First-principles data

Ni3PtGe4 in #146
functional: DFT (r2SCAN)
density of states N(E) averaged over approximately EF ± 0.2 eV: 0.371 states/eV per atom

In2S3 in #167
functional: MACE-MPA-0 (machine-learned potential)
atomic volume: 23 Å³ per atom
experiment: volume 21.83 Å³/atom (diffraction)

Y2Au2MgSn in P3m1
functional: PET-OMat-S (machine-learned potential)
E_f: -0.7 eV atom⁻¹

RbLaTiO4 in I4mm, -1.6% biaxial strain in the (100) plane
functional: DFT (PBEsol)
E_strain: 3.956 meV per atom
average in-plane normal stress (+ tensile, − compressive): -2.305 GPa

B1 LaP, ε_biax = -2.4% in the (001) plane
functional: DFT (PBE)
remark: without LO-TO splitting
highest Γ-point phonon frequency: 199 1/cm

GaBAsSb in #160
functional: MACE-MPA-0 (machine-learned potential)
shear modulus (VRH average): 11.32 GPa
Hill-averaged Young's modulus: 31.85 GPa
C11: 104.9 GPa
C12: 56.60 GPa
C13: 33.95 GPa
C33: 71.63 GPa

NbOCl3 in #113, +3.6% [100] uniaxial strain
functional: rev-vdW-DF2
E_strain: 0.649 meV per atom
stress along the uniaxial loading direction (positive for tension): 0.357 GPa

NbTaAlYO8 in #3
functional: PBE0@PBE
computed minimum vertical band gap: 6.223 eV

Pt3Fe2Mn in #123
functional: DFT (PBEsol)
magnetization M: 1.8 μ_B/atom

SbGaAs2 in R3m
functional: DFT (PBEsol)
theoretical density: 5.088 g/cm³
mean nearest-neighbour distance: 2.524 Å
length of lattice vector a: 3.960 Å
lattice parameter c: 24.61 Å
average Sb-site bond length (4 nearest neighbors): 2.889 Å

Ge3SiO8 in #148
functional: DFT (LDA)
computed minimum vertical band gap: 1.897 eV

Na2BaNCl in P4/mmm
functional: PW91+SOC
density of states N(E) averaged over approximately EF ± 0.2 eV: 0.269 states/eV per atom

AuS in #225
functional: MACE-MPA-0 (machine-learned potential)
θD from the mean sound velocity: 197.5 K

W5Nb in #65
functional: DFT (PBE)
density of states N(E) averaged over approximately EF ± 0.2 eV: 0.382 states/eV per atom

Al6ZnSiN8 in #6, (010) in-plane biaxial strain of +1.5%, no out-of-plane cell relaxation
functional: DFT (PBE)
lowest ω_opt(Γ) (< 0 if imaginary): 164.6 1/cm
average high-frequency dielectric constant: 4.812

Cd3SeTe2 in #156, P3m1 ordered phase, 17% dissimilar pairs
functional: DFT (PBEsol)
computed minimum vertical band gap: 0.287 eV